Computed values

When a (111)-oriented surface of HoPd2Sn (No. 225) is calculated with DFT-r2SCAN, the surface energy is 1.29 J/m².
We ran DFT-r2SCAN on the (111) face of copper palladium sulfide Cu$_{4}$Pd$_{12}$S$_{7}$ (I$\bar{4}$3m, no. 217) (remark: on the S side of (111), next to Pd) and found that its barrier to splitting adsorbed H2 in r2SCAN is 0.24 eV, its transition-state energy for splitting H2 in r2SCAN is -0.31 eV and its energy of H2's fragments side by side in r2SCAN is -0.45 eV.
We ran HSEsol on AlZn$_{16}$Cd$_{15}$PTe$_{31}$ (Cm, no. 8) and found that its formation energy is -0.54 eV per atom.
We ran r2SCAN+U on the lithium nickel oxide Li$_{4}$Ni$_{5}$O$_{12}$ (C2/c, no. 15) and found that its bulk modulus is 132 GPa.
When GaOCl (Pca2$_{1}$, no. 29) is calculated with optB86b-vdW, the magnetic moment is 0.00 μB per atom.
When La6NiW2O13Cl5 (P-1) is calculated with r2SCAN+rVV10, the volume is 15.3 Å³ per atom.
We ran r2SCAN+rVV10 on the (102) face of potassium platinum gallium germanide KPtGa$_{4}$Ge$_{2}$ (P4/mmm, no. 123) (remark: perhaps lowered by a distortion) and found that its surface energy is 0.71 J/m².
We ran r2SCAN+rVV10 on CoFeTa$_{2}$GeSb (I2$_{1}$2$_{1}$2$_{1}$, no. 24) and found that its calculated band gap is 0.94 eV.
When the strontium mercury oxide SrHg$_{4}$O$_{5}$ (I4/m, no. 87) is calculated with DFT-r2SCAN, the bulk modulus is 99 GPa.
When Y$_{4}$Au$_{3}$ZnPb$_{4}$ intermetallic (P$\bar{4}$3m, no. 215) is calculated with DFT-r2SCAN, the volume is 26.0 Å³ per atom.
We ran r2SCAN+rVV10 on the LiSbSe$_{2}$(211) surface (Fd$\bar{3}$m, no. 227) and found that its surface energy is 0.45 J/m².
When a neutral antimony vacancy in calcium silver antimonide Ca$_{5}$Ag$_{2}$Sb (I4/mcm, no. 140) (Sb-rich) is calculated with r2SCAN+rVV10, the formation energy is 3.40 eV.
When the manganese gallium aluminum oxide MnGa$_{3}$Al$_{4}$O$_{12}$ (P$\bar{1}$, no. 2) is calculated with r2SCAN+U, the shear modulus is 106 GPa and the Young's modulus is 278 GPa.
When the strontium hafnium oxide SrHf$_{15}$O$_{31}$ (P1, no. 1) is calculated with DFT-r2SCAN (remark: with most of the surface rearranged), the flatness of the equilibrium shape is 1.07, the share of the equilibrium shape on its main form of face is 27 % and the sphericity of the equilibrium shape is 0.87.
When the barium lutetium indium telluride Ba$_{2}$LuInTe$_{5}$ (Cmc2$_{1}$, no. 36) is calculated with DFT-HSE06, the calculated least direct gap is 1.43 eV and the calculated band gap with spin-orbit coupling is 1.15 eV.
We ran DFT-r2SCAN on the iron gallium antimonide Fe$_{6}$GaSb$_{3}$ (P6$_{3}$/m, no. 176) and found that its formation energy is 0.08 eV per atom.
When the lanthanum niobium oxide La$_{3}$NbO$_{7}$ (Cmcm, no. 63) is calculated with DFT-r2SCAN, the magnetic moment is 0.00 μB per atom.
When the gallium nitride GaN (Pbca, no. 61) is calculated with DFT-r2SCAN, the formation energy is -0.63 eV per atom. In the lab, GaN (P63mc) shows a formation enthalpy of -160 kJ/mol (298 K, thermochemical tables).
When Sc2GaAlS6 (R3m) is calculated with HSE06+D3, the formation energy is -1.59 eV per atom.
When cubic La$_{2}$O$_{3}$ (Ia$\bar{3}$, no. 206) is calculated with DFT-HSE06, the calculated least direct gap is 5.12 eV, the density is 5.93 g/cm³ and the energy above competing phases is -484 meV/atom. As measured, it has a density of 5.898 g/cm³ (cubic). As measured, La2O3 (C-form, Ia-3) has an optical gap of 5.6 eV (film, onset of strong absorption, UV absorption edge).
We ran DFT-r2SCAN on the yttrium bismuth oxide YBi$_{3}$O$_{6}$ (P2$_{1}$, no. 4) and found that its formation energy is -1.90 eV per atom.
We ran DFT-HSE06 on La7MgMn4Fe3O24 (R3) and found that its magnetic moment is 0.00 μB per atom.
We ran r2SCAN+D4 on UO$_{6}$Se (P$\bar{1}$, no. 2) and found that its density is 5.14 g/cm³.
We ran DFT-r2SCAN on a (100)-oriented surface of HfNbO3N (No. 4) and found that its surface energy is 1.46 J/m².